Computed values

r²SCAN run on calcium ruthenium trioxide [No. 63] finished: elastic-constant Debye temperature T_D = 599.1 K [experiment: Debye temperature 607 K (polycrystal, calorimetric, low-temperature heat capacity)]
SevenNet-0 (machine-learned potential) run on niobium dioxide [No. 194] (remark: doubtful: it includes the strain energy of another functional's geometry) finished: formation enthalpy = -2.18 eV per atom [experiment: Nb2O4 (I41/a): formation enthalpy -387.8 kcal/mol (298 K)]
r²SCAN+rVV10 run on WSTe [No. 187] finished: formation enthalpy = -0.43 eV per atom
HSE06+D3(BJ) run on Ti2PSe2 [No. 12] finished: mean atomic volume = 17.6 A^3/atom